DFT results

Mo1 O6 Rb4 in #5 by r2SCAN meta-GGA -> net magnetic moment 0.00 μB per atom
Cl9 Fe2 Tl3 in #164 by r2SCAN+U+rVV10 -> formation energy -1.14 eV per atom
Ba1 Ge1 Ir2 Sn1 in #129 by r2SCAN meta-GGA -> volume 22.7 Å³ per atom
dicarbon monofluoride in #164 by r2SCAN+rVV10 -> formation energy -0.63 eV per atom
Ge2 Mn2 O4 Th3 in #139 by r2SCAN meta-GGA -> formation energy -2.55 eV per atom
O2 Pb1 Rb1 Tl1 in #14 by r2SCAN meta-GGA -> formation energy -1.14 eV per atom
Cs2 Sb1 in #87 by r2SCAN+rVV10 -> density 4.06 g/cm³, energy above competing phases 92 meV/atom, cohesive energy 1.98 eV/atom
Li2SnSe3 in Imm2 by HSE06 hybrid DFT -> calculated band gap 1.94 eV
Ga1 Mo4 S8 in #216 by DFT (PBEsol) -> volume 17.4 Å³ per atom [measured: volume = 17.77 Å³/atom (diffraction)]
strontium carbonate in #160 by HSE06 hybrid DFT -> formation energy -2.33 eV per atom [measured: SrCO3 (strontianite, Pnma): formation enthalpy = -1218.7 kJ/mol, or -2.5262 eV/atom (298.15 K)]
Pr1 Sb1 Te1 Th1 in #216 by r2SCAN+rVV10 -> bulk modulus 77 GPa
LiBiSe2 in R-3m by r2SCAN+D4 -> formation energy -0.83 eV per atom